crystal  space group  case  observed  theory  calculated band gap E<sub>g</sub> [eV]
Na<sub>3</sub>PS<sub>4</sub>  I-43m  -  Na3PS4 (P-421c): band gap 4.05 eV (powder, UV-vis diffuse reflectance)  PBE0@PBE  4.10
cubic GaSb(110)  -  6.4 Å thick film  bulk GaSb (zincblende, F-43m): band gap 0.7 eV (300 K)  PBE+D3(BJ)  0.00
NiAl<sub>2</sub>(11-20)  P-3m1  11.1 Å thick film  -  LDA  0.00
CdSe  -  slab cut parallel to the (10-10) plane, roughly 15 angstroms thick  -  HSE06  1.96
Pb<sub>2</sub>ZrTiO<sub>6</sub>(010)  Amm2  16.1 Å thick film  -  PBE  2.49
Pt2GeSi  Pmn21  (100) surface, 7.3 Å film  -  PBEsol+SOC  0.00
cassiterite (SnO<sub>2</sub>)  -  (001) surface plane, 8.0 Å thick film  bulk SnO2 (P42/mnm): band gap 3.6 eV (300 K, optical)  HSE06@PBE  2.16
Be<sub>5</sub>ZnO<sub>6</sub>  Cm  -  -  HSE06@PBE  6.01
Cu2AlBSe4  I-4  -  -  MS2  1.79
GaAlB<sub>2</sub>N<sub>4</sub>(010)  Cm  4.2 Å thick film  -  PBE  1.53
CsRbAl<sub>2</sub>As<sub>2</sub>O<sub>7</sub>  Imm2  -  -  LAK  4.00
half-Heusler ScPdSb  -  -  band gap 0.23 eV  HSE06  0.50
RhPd2  -  (0001) film, about 14 Å thick ({111} on the underlying cubic axes), with Pt for the outermost Pd  -  PBE  0.00
SnSiGe2  P63mc  (10-10) surface, 10.7 Å film, hydrogen-capped  -  PBE  0.45
LiBeAs  P4/nmm  -  -  PBE0@PBE  2.25
In3GaSe3S  Pm  sheet, 1 layer  -  r2SCAN+rVV10  2.09